Computed values

Co₃S₂Sn₂ in R-3m
functional: LAK
density of states within about 0.2 eV of the Fermi level: 0.255 states/eV per atom
spin polarisation near the Fermi level: 13.62 %
largest spin moment on one atom: 1.141 μB
expt.: ordered moment = 0.269 μB (rhombohedral shandite-type kagome, for Co, 2 K, neutron powder diffraction)